Computed values

With PBE, we obtain for Cu3Au-type Cu3Pt (remark: doubtful) a mean Fermi velocity of 5.388 10⁵ m/s. Calculations on MgAl2O4 spinel [Fd-3m] (-3% uniaxial strain along [001]) with LAK yield a calculated band gap of 6.45 eV. With PBEsol, we obtain for hexagonal Na3Sb [P63/mmc] an elastic Debye temperature of 232.0 K. With revTPSS, we obtain for AlIn2Sb3 [Imm2] a hole mass (harmonic mean over directions) of 0.082 m_e. With PBEsol, we obtain for wurtzite InN [P63mc] (under biaxial strain of +3% in the (0001) plane) an elastic constant C44 of 52.40 GPa, an energy relative to the unstrained cell of 19.80 meV/atom, a mean in-plane stress, positive in tension of 6.820 GPa, a Poisson's ratio (Hill average) of 0.295, a longitudinal speed of sound in a polycrystal of 5.247 km/s and a transverse speed of sound in a polycrystal of 2.830 km/s. When InN (P63mc) is measured, the C44 is 55 GPa (film, grazing-incidence inelastic x-ray scattering). Calculations on TaNbN2 [P-3m1] (constrained to the HfTaN2 lattice) with PBEsol yield a mean distance to the nearest neighbour of 2.241 Å and a mean distance from the Nb site to its 6 nearest neighbours of 2.274 Å. With B3LYP, we obtain for wurtzite BP (at 16 GPa) a calculated smallest direct gap of 4.329 eV. Measurements on BP (F-43m) find a smallest direct gap of 4.25 eV (film, photo- and electroreflectance). With PBEsol, we obtain for SrBaF4 [P4/mmm] a bulk modulus of 67 GPa. With MS2, we obtain for BiK2Cs [Fm-3m] a volume of 42.6 Å³/atom. Calculations on TlYTe2 [R-3m] (on the lattice of KYTe2) with LDA (remark: doubtful: the gap is so narrow that the bands may be inverted) yield a mean electron mass of 0.56 m_e. With PBEsol, we obtain for NbTiC2 [P4/nmm] (2/2 SL) a calculated band gap of 0.00 eV. Calculations on Al2PSb [P3m1] (under biaxial strain of -3% in the (0001) plane) with PBEsol yield a volume of 23.5 Å³/atom. Calculations on SnAu5 [R32] (uniaxially strained by +2.4% along [0001]) with r2SCAN yield a density of states within about 0.2 eV of the Fermi level of 0.233 states/eV per atom, a Drude plasma energy (mean over directions) of 6.203 eV, a Drude plasma energy (in the basal plane) of 6.669 eV, a Drude plasma energy (along c) of 5.147 eV, a resistivity times mean free path, ρλ (mean over directions) of 13.82 10⁻¹⁶ Ω m² and a resistivity times mean free path, ρλ (in the basal plane) of 11.79 10⁻¹⁶ Ω m². With r2SCAN+rVV10, we obtain for BN [F-43m] (remark: doubtful: it includes the strain energy of another functional's geometry) an energy of formation of -1.43 eV/atom. Measurements on BN (F-43m) find a formation enthalpy of -1.383 eV/atom (powder, 298.15 K, fluorine bomb calorimetry). With WC, we obtain for AlBN2 [P-4m2] (under biaxial strain of +3% in the (001) plane) a calculated band gap of 2.77 eV. Calculations on GaBP2 [P-4m2] with LAK (remark: without LO-TO splitting) yield a top optical phonon of 694 cm-1.